First-principles data

At the r2SCAN level, C40 CrSi2 in P6222 (-1.2% uniaxial strain along [0001]) shows a frequency of the lowest Γ-point optical mode (negative values denote imaginary frequencies) of 210.4 1/cm, a lattice thermal conductivity at 300 K, averaged over x, y and z of 28.26 W m-1 K-1, a κ_lat ⊥ c at 300 K of 23.93 W m-1 K-1, a κ_L along the c axis at 300 K of 36.91 W m-1 K-1 and an orientation-averaged phonon thermal conductivity at 300 K for isotopically pure material of 30.08 W m-1 K-1. When unstrained CrSi2 (P6222) is measured, the thermal conductivity is 6.28 W/(m K), the thermal conductivity is 10.5 W/(m K) (single crystal, in the basal plane, 300 K, less the electrons' part) and the thermal conductivity is 14.5 W/(m K) (single crystal, along c, 300 K, less the electrons' part).
According to PBEsol, trigonal InAl₂N₃ in P3̄m1, No. 164 (uniaxial strain ε = +3% along [11̄00]) (remark: without LO-TO splitting) has a highest phonon wavenumber at q = 0 (without LO–TO splitting) of 690 1/cm.